Computed values

Q: What does DFT-HSE06 give for TiSi2C3 in P3m1?
A: The calculated direct gap E_g,dir is 1.853 eV.

Task: estimate the PBE0 result for tetragonal MgAl2Se4 in I422.
Answer: calculated direct gap E_g,dir 2.197 eV

Task: estimate the PBE0-1/3 result for cubic CsNa2Sb in Fm-3m.
Answer: calculated direct gap E_g,dir 2.390 eV

Q: What does BEEF-vdW give for CsAlSe3 in Cc (-0.8% biaxial strain in the (001) plane)?
A: The calculated direct gap E_g,dir is 1.855 eV.

Q: What does DFT-PBEsol give for cubic VFeSb in F-43m (+0.5% strain applied along the [001] axis)?
A: The calculated direct gap E_g,dir is 0.961 eV.

Task: estimate the DFT-HSE06 result for cubic LiBC4As4 in P-43m.
Answer: calculated direct gap E_g,dir 3.656 eV and harmonic average of the effective mass of holes over crystal directions 2.227 m₀

Experiment gives SrCu2O2 (I41/amd) a band gap of 3.2 eV (p-type).
Task: estimate the HSE03 result for tetragonal SrCu2O2 in I41/amd.
Answer: calculated direct gap E_g,dir 2.991 eV

Task: estimate the HSE06+D3 result for orthorhombic SiH3I in Cmc21 (at 4 GPa).
Answer: calculated direct gap E_g,dir 5.109 eV

Task: estimate the DFT-PBEsol result for Al6PAs2Sb3 in P3m1 (+1.5% biaxial strain in the (0001) plane).
Answer: calculated direct gap E_g,dir 0.194 eV

Task: estimate the vdW-DF3-opt1 result for Sb2Se2Te in R-3m (remark: doubtful: the gap is so narrow that the bands may be crossed or inverted).
Answer: calculated direct gap E_g,dir 0.123 eV

Task: estimate the GAM result for trigonal ordered WSe1.25Te0.75 in P3m1 (+3% strain applied along the [1-100] axis).
Answer: calculated direct gap E_g,dir 0.360 eV

In experiments on BiSbSe2Te (alloy, R-3m) at ambient pressure, the band gap is 0.26 eV (5 K, onset of infrared transmittance).
Q: What does BEEF-vdW give for BiSbSe2Te in P21/m (at 2 GPa)?
A: The calculated direct gap E_g,dir is 0.449 eV.

Q: What does M06 give for trigonal Sr2CaO3 in P-3m1 ((0001)-plane biaxial strain: -0.5%)?
A: The calculated direct gap E_g,dir is 5.811 eV.

Task: estimate the HSE06+D3(BJ) result for monoclinic ordered GaTe0.25Se0.5S0.25 in Pm.
Answer: calculated direct gap E_g,dir 1.432 eV, harmonic average of the effective mass of holes over crystal directions 0.296 m₀, G_VRH 22.09 GPa, Hill-averaged Young's modulus 54.92 GPa and Voigt-Reuss-Hill Poisson ratio ν_VRH 0.243

Experimentally, Ba3Sc2Cu2O5S2 (I4/mmm) has a band gap of 3.24 eV (powder, diffuse reflectance).
Q: What does r2SCAN50 give for tetragonal Ba3Sc2Cu2O5S2 in I4/mmm?
A: The calculated direct gap E_g,dir is 5.896 eV.

Experimentally, Sb2S3 (Pnma) has a smallest direct gap of 1.72 eV (single crystal, direct, optical absorption).
Q: What does DFT (LDA) give for Sb2S3 in P21/c?
A: The calculated direct gap E_g,dir is 1.470 eV.

Task: estimate the DFT-r2SCAN result for orthorhombic Al2Ga3BP6 in Pmm2.
Answer: calculated direct gap E_g,dir 1.031 eV

Task: estimate the BLYP result for cubic Rb2PbZnF6 in Fm-3m (at 2.5 GPa).
Answer: calculated direct gap E_g,dir 4.806 eV

Q: What does revPBE0 give for monoclinic ordered Al2Se1.5S1.5 in Cm (+0.5% strain applied along the [001] axis)?
A: The calculated direct gap E_g,dir is 3.249 eV.

Q: What does DFT-HSE06 give for rhombohedral Pb4HgSTe4 in R3m?
A: The calculated direct gap E_g,dir is 0.949 eV and the harmonic average of the effective mass of holes over crystal directions is 0.344 m₀.

Task: estimate the DFT-HSE06 result for tetragonal Mg6ZnO7 in I4/mmm.
Answer: calculated direct gap E_g,dir 5.572 eV

Q: What does DFT-HSE06 give for monoclinic LaCN2Br in P21/m (with the lattice vectors of LaCN2Cl)?
A: The calculated direct gap E_g,dir is 4.904 eV.

Task: estimate the HSE06+D3 result for Ga2TeS in P-3m1 (+4.5% shear strain between [1-100] and [0001]).
Answer: calculated direct gap E_g,dir 1.501 eV, E_strained − E_unstrained 0.907 meV atom⁻¹ and tangential stress 0.252 GPa

Task: estimate the HSE06+D3(BJ) result for monoclinic Bi2OSe2 in C2/m (with the lattice vectors of Bi2OS2).
Answer: calculated direct gap E_g,dir 1.232 eV